Computed values

compound & space group & experimental value & theory & rigidity modulus μ of the isotropic aggregate [GPa] & effective isotropic Young modulus Y [GPa] & ν_iso & c11 [GPa] & c12 [GPa] & c13 [GPa] \\
\hline
ceria (CeO2) & Fm-3m & shear modulus = 82.7 GPa (cubic fluorite, ceramic, ultrasonic shear sound speed and XRD density), Young's modulus = 249 GPa (fluorite, polycrystal, 298 K), Poisson's ratio = 0.311 (cubic), C11 = 403 GPa (fluorite, single crystal, 298 K), C12 = 105 GPa (Brillouin scattering) & r2SCAN0 & 87.8 & 232 & 0.323 & 420 & 118 & 118 \\
skutterudite LaRu4Sb12 & - & C11 = 167.6 GPa (single crystal, 77 K, ultrasound) & DFT (PBE) & 49.5 & 126 & 0.278 & 188 & 47.9 & 47.9 \\
villiaumite (NaF) & - & shear modulus = 31 GPa (polycrystal, 298 K), Young's modulus = 77 GPa (polycrystal, 298 K), Poisson's ratio = 0.233 (298 K, adiabatic, Hill average of single-crystal elastic constants, ultrasonic), C11 = 97 GPa (cubic, single crystal, 298 K), C12 = 24 GPa (NaCl type, single crystal, 298 K) & DFT (r2SCAN) & 35.5 & 87.6 & 0.232 & 119 & 22.3 & 22.3 \\
cubic SrGeO3 & - & - & r2SCAN+D4 & 139 & 337 & 0.214 & 339 & 125 & 125 \\
CsCl-type TmCd & Pm-3m & - & DFT (PBE) & 28.3 & 73.6 & 0.298 & 79.5 & 51.5 & 51.5 \\
Hf2SnC MAX phase & - & Young's modulus = 237 GPa (211 MAX phase) & PBE+D3 & 93.5 & 232 & 0.239 & 259 & 65.1 & 108 \\
wurtzite CdSe & P6_3mc & shear modulus = 15.29 GPa (polycrystal, 295 K, from pulse-echo speeds of sound), Young's modulus = 42 GPa, Poisson's ratio = 0.37, C11 = 74.1 GPa, C12 = 45.16 GPa (hexagonal, single crystal, 298 K), C13 = 39.3 GPa (single crystal, 298 K) & AM05 & 16.0 & 43.2 & 0.353 & 71.8 & 40.7 & 34.0 \\
cubic BaTiO3 & - & Young's modulus = 120 GPa (cubic, ceramic, above Tc), C11 = 214 GPa (cubic), C12 = 140 GPa (cubic); BaTiO3 (P4mm): Poisson's ratio = 0.31 (polycrystal); BaTiO3 (tetragonal, P4mm): shear modulus = 67 GPa (polycrystal, 293 K, isotropic average from single-crystal data) & BEEF-vdW & 106 & 259 & 0.227 & 273 & 101 & 101 \\
hcp Tc & - & shear modulus = 122 GPa (hcp, polycrystal, 298 K), Young's modulus = 318 GPa (hcp, polycrystal, 298 K), Poisson's ratio = 0.31 (hcp) & optB86b-vdW & 144 & 374 & 0.301 & 509 & 238 & 188 \\
rock-salt SrSe & - & - & vdW-DF3-opt2 & 29.6 & 73.0 & 0.231 & 109 & 13.5 & 13.5 \\
cubic Laves phase LaAl2 & Fd-3m & C11 = 144 GPa & revPBE & 45.1 & 110 & 0.216 & 134 & 29.5 & 29.5 \\
mullite-type Bi2Ga4O9 & - & - & r2SCAN0 & 63.1 & 160 & 0.265 & 160 & 83.8 & 65.9 \\